First-principles data

compound	symmetry	system	functional	remark	result	expt.
In2AlGaSe6	R3m	-	r2SCAN+D3(BJ)	-	effective mass of electrons 0.16 m0	-
Ga4In3N7	No. 160	-	HSE06	-	atomic volume 10.7 Å³ per atom	-
SnZn5Se2Te4	No. 156	-	PET-MAD-S 1.6 (machine-learned potential)	-	G_H 20.16 GPa; E_VRH 52.33 GPa; elastic stiffness coefficient c11 73.72 GPa; elastic stiffness coefficient c12 28.53 GPa; elastic stiffness coefficient c13 26.20 GPa; elastic stiffness coefficient c33 79.09 GPa	-
HfTi2Ga4	No. 71	-	r²SCAN	-	maximum first-shell bond length around hafnium 3.179 angstrom	-
C6H5IN2	P-1	-	LDA	doubtful: it includes the strain energy of another functional's geometry	heat of formation -0.03 eV/atom	-
La9Ir2Sn3	No. 164	-	PET-OMat-S (machine-learned potential)	-	heat of formation -0.54 eV/atom	-
CeNiSi	No. 194	-	PBEsol	-	density 6.969 g/cc; mean nearest-neighbour distance 2.570 angstrom; cell parameter a 4.068 angstrom; unit-cell parameter c 7.544 angstrom; average distance from the Si site to its 3 nearest neighbors 2.349 angstrom	-
As4Se2S3	C2/c	-	rev-vdW-DF2	-	atomic volume 25.2 Å³ per atom	-
LaNbVSi2C	No. 123	-	BLYP	-	DOS within ~0.4 eV of E_F 0.600 states/eV per atom	-
ZnSnSi2O6	No. 148	-	r2SCAN+rVV10	-	effective mass of electrons 1.21 m0	-
Ba3SrFe2Se9	No. 156	-	PBEsol	not the ground state	DOS within ~0.4 eV of E_F 0.693 states/eV per atom; highest spin moment of any atom 2.753 μ_B	-
TiNi4Ag	No. 216	at 10 GPa	CHGNet 0.3.0 (machine-learned potential)	-	atomic volume 11.9 Å³ per atom	-
W3VS6Te2	No. 44	-	rVV10	-	DOS within ~0.4 eV of E_F 0.340 states/eV per atom	-
CsLiTeBr4Cl2	No. 5	-	MACE-MPA-0+D3(BJ) (machine-learned potential)	-	bulk modulus K 12 GPa	-
cubic double perovskite strontium aluminum tantalate	-	-	PBEsol	doubtful: two programs disagree under PBEsol	193 nm extinction coefficient 0.652	-
LaFe2Ge	No. 194	-	r²SCAN	-	total magnetic moment per atom 1.10 Bohr magnetons per atom	-
Hf3Sn2S3Se7	P3m1	-	r2SCAN+rVV10	-	effective mass of electrons 0.45 m0	-
In2ZrBr2I4	No. 12	-	PBEsol	-	heat of formation -1.00 eV/atom	-
VNi2Al	No. 123	+2% biaxial strain in the (001) plane	vdW-DF-cx	-	atomic volume 11.8 Å³ per atom	-
Ba2RuHgN	No. 123	-	HSE06	-	atomic volume 25.8 Å³ per atom	-
Al3NiRu	No. 156	-	PBEsol	-	atomic volume 14.5 Å³ per atom	-
Mn3Sn	No. 221	-	PET-OMat-S (machine-learned potential)	not the ground state	atomic volume 12.6 Å³ per atom	Mn3Sn (P63/mmc): volume 15.77 Å³/atom (diffraction)
MgCd2Hg2Se5	No. 119	+0.8% biaxial strain in the (001) plane	PBEsol	-	energy difference ΔE with respect to the unstrained lattice 0.410 meV atom⁻¹; mean in-plane stress σ_∥ (positive = tensile) 0.317 GPa	-
MoSe2	C2/m	+0.75% biaxial strain in the (100) plane	r2SCAN+rVV10	-	energy difference ΔE with respect to the unstrained lattice 1.409 meV atom⁻¹; mean in-plane stress σ_∥ (positive = tensile) 1.404 GPa	-
Sr4Co5Pd3Sn2Ge6	No. 42	-	r²SCAN	-	density 7.045 g/cc; mean nearest-neighbour distance 2.647 angstrom; cell parameter a 8.719 angstrom; b-axis lattice constant 8.731 angstrom; unit-cell parameter c 20.28 angstrom; average first-shell bond length around the Co site 2.522 angstrom	-
SmPd3B	No. 221	-	PBEsol+DMFT	-	largest lasting magnetic moment of any d shell in the paramagnetic regime 0.018 μ_B; instantaneous d-shell moment (maximum over sites) 0.791 μ_B; mass enhancement factor 1.023	-
rhombohedral lanthanum aluminate	No. 167	-	vdW-DF2	-	effective mass of electrons 0.97 m0	-
cobalt metaphosphate	No. 162	-	PBEsol	not the ground state	atomic volume 8.6 Å³ per atom	CoP2O6 (C2/c): volume 11.84 Å³/atom (diffraction)
TiCo6Ge6	No. 191	-3% uniaxial strain along [11-20], other dimensions held	r²SCAN	-	mean nearest-neighbour distance 2.400 angstrom; minimum distance from Ti to its nearest neighbors 2.535 angstrom; maximum first-shell bond length around titanium 3.118 angstrom	-
CoPt3	No. 221	+1.5% uniaxial strain along [110], other dimensions held	PBEsol+DMFT	-	theoretical bandgap 0.00 eV	-
wurtzite AlN	P63mc	+3% shear strain between [1-100] and [11-20]	PBEsol	-	energy difference ΔE with respect to the unstrained lattice 3.573 meV atom⁻¹; shear stress τ 3.651 GPa	-
RbMgAs	P4/nmm	-	PBEsol+D3(BJ)	-	bulk modulus K 33 GPa	-